DFT results

monoclinic HfMoAs4(010) (space group Cm), 8.4 Å film | PBEsol | E_vac − EF: 4.5 eV
TiMo (space group Cmmm), (010) surface, 6.9 Å film | PBEsol | E_vac − EF: 4.8 eV
TiS (space group P63/mmc), (10-10) surface, 8.3 Å film | PBEsol | E_vac − EF: 3.9 eV
tetragonal Mg4Sb2O(001) (space group I4/mmm), 14.4 Å film | vdW-DF | E_vac − EF: 4.1 eV
orthorhombic molybdenum tetraboride(110) (space group Immm), 5.1 Å film | PBEsol | E_vac − EF: 5.0 eV
rhombohedral Si3C(11-20) (space group R3m), 8.2 Å film | r2SCAN | E_vac − EF: 4.8 eV
L10 AuCu (space group P4/mmm), (110) surface, 4.0 Å film | PBEsol | E_vac − EF: 5.2 eV
TaVWSi6 (space group I4mm), (110) surface, 6.8 Å film | BLYP | E_vac − EF: 3.6 eV
orthorhombic Ti2PtPdSi2(100) (space group Pmn2_1), 7.6 Å film | PBE | E_vac − EF: 4.5 eV
AlB2-type lutetium diboride(11-20), 11.3 Å film | rev-vdW-DF2 | E_vac − EF: 3.6 eV
hcp Tc (space group P63/mmc), (0001) surface, 8.8 Å film | PBEsol | E_vac − EF: 4.8 eV; vs expt.: Tc (P63/mmc): work function 4.88 eV (polycrystal)
orthorhombic ZrTiSi4(010) (space group Amm2), 7.2 Å film | PBE | E_vac − EF: 4.5 eV
MgZn2O3, (010) surface slab, about 15 Å thick ({110} on the underlying cubic axes), with Cu for the outermost Zn | r2SCAN | E_vac − EF: 5.6 eV
orthorhombic ZrTi2O(100) (space group Cmmm), 7.0 Å film | r2SCAN | E_vac − EF: 3.9 eV
rhombohedral Cd2AsBr (space group R3m), ultrathin sheet, 2 layers | LDA (remark: doubtful) | E_vac − EF: 4.8 eV
lautite (CuAsS), (001)-oriented surface, 5.5 Å film | r2SCAN | E_vac − EF: 4.8 eV
orthorhombic PtSi (space group Pnma), (001) surface, 9.0 Å film | PBE | E_vac − EF: 4.8 eV; vs expt.: PtSi (Pnma): work function 4.97 eV
trigonal AuNiPdSn(11-20) (space group P3m1), 4.0 Å film | WC | E_vac − EF: 4.7 eV
orthorhombic HfPtSi2(010) (space group Pmc2_1), 13.6 Å film | LDA | E_vac − EF: 3.7 eV
lanthanum dihydride, (111) surface slab, about 10 Å thick, with Br for the outermost H | PBE | E_vac − EF: 4.3 eV
alpha-molybdenum diboride(10-11) (space group P6/mmm), 6.1 Å film | LDA | E_vac − EF: 5.1 eV
copper(II) bromide, neutral Cu vacancy (V(Cu)) in a sheet, 36-atom cell | PBE+D3(BJ) (remark: doubtful: the cells may be in different spin or electronic states, so their differences needn't come from the stated change) | E_vac − EF: 5.8 eV
orthorhombic Ta2VW3(010) (space group Cmmm), 9.0 Å film | PBEsol | E_vac − EF: 4.9 eV
orthorhombic OsSnS(100) (space group Pmn2_1), 4.6 Å film | PBEsol | E_vac − EF: 4.4 eV
trigonal PtCuSn2(10-10) (space group P-3m1), 3.5 Å film | LDA | E_vac − EF: 4.6 eV
WMoO6, Ta incorporated on the W sublattice (Ta(W)) in a sheet, 1 in 4 | PBEsol (remark: doubtful) | E_vac − EF: 9.1 eV
Cu3Au-type VIr3(111), 11.0 Å film | PBE | E_vac − EF: 5.1 eV
molybdenum disulfide, Ta incorporated on the Mo sublattice (Ta(Mo)) in a sheet, 1 in 12 | PBE | E_vac − EF: 5.9 eV
moncheite (platinum ditelluride), (10-10)-oriented surface, 14.0 Å film | r²SCAN+SOC | E_vac − EF: 4.9 eV; vs expt.: PtTe2 (1T, P-3m1): work function 4.65 eV (single crystal, (001) face, ultraviolet photoelectron spectroscopy)
tetragonal LiMgAs(100) (space group P4/nmm), 11.8 Å film | rev-vdW-DF2 | E_vac − EF: 3.9 eV
chromium monotelluride, (10-10) surface slab, about 10 Å thick | PBE | E_vac − EF: 4.5 eV
Ce2NAs, (11-20) surface slab, about 8 Å thick (on the ordered crystal's own axes), with Y for the outermost Ce | r2SCAN (remark: doubtful) | E_vac − EF: 3.0 eV